Calculated properties

Crystal  Symmetry  Functional  Cell volume per atom [Å^3/atom]  expt.
Ge2N2O  Cmc21, No. 36  PBEsol  13.8  volume = 13.68 Å³/atom (diffraction)
GaAlAsBi  R3m  PBE+D3(BJ)  27.7  -